DFT results

With DFT (PBE), we obtain for Ag12GaIn2Sn (I4/mmm) a theoretical band gap E_g of 0.00 eV.

With DFT-LDA, we obtain for bismuth oxysulfide (Bi2O2S) (I4/mmm) a theoretical band gap E_g of 0.61 eV.

With PBE+D3, we obtain for a (11-20) slab of ClFSr (P63/mmc) (d_slab = 6.2 Å) a theoretical band gap E_g of 5.16 eV.

With PBEsol+D3, we obtain for a sheet of CdCl2 (R-3m) (2 layers) a theoretical band gap E_g of 3.74 eV. As measured, bulk CdCl2 (R-3m) has a band gap of 6.4 eV (single crystal, near-normal-incidence reflectance).

Calculations on m-zirconia with HSE06@PBE yield a theoretical band gap E_g of 5.57 eV. As measured, it has a band gap of 5.5 eV.

Calculations on a (010) slab of ordered Si1.5Ge0.5C (Cc) (d_slab = 15.1 Å) with HSEsol yield a theoretical band gap E_g of 0.31 eV.

Calculations on a (110) slab of rock-salt magnesium selenide (Fm-3m) (d_slab = 9.7 Å) with LAK yield a theoretical band gap E_g of 1.44 eV. As measured, bulk MgSe (zinc blende, F-43m) has a band gap of 4.05 eV (300 K).

Calculations on Ba2CsKNa8 (P3m1) with DFT (PBE) yield a theoretical band gap E_g of 0.00 eV.

Calculations on a two-dimensional (2D) nanosheet of tetradymite-type Sb2SeTe2 (number of layers: 2) with HSE06 hybrid DFT yield a theoretical band gap E_g of 0.60 eV. Experimentally, bulk Sb2SeTe2 (R-3m) has a band gap of 0.34 eV (296 K, optical transmission).

Calculations on the (110) surface of CsTlClI (P4mm) (10.5 Å film) with HSE06@PBE yield a theoretical band gap E_g of 3.59 eV.

With DFT (PBEsol), we obtain for the (11-20) surface of ZnPbNP (P3m1) (3.8 Å film) a theoretical band gap E_g of 0.52 eV.

Calculations on ordered Hg0.5Zn0.5S (P3m1) with HSE06@PBE yield a theoretical band gap E_g of 1.45 eV.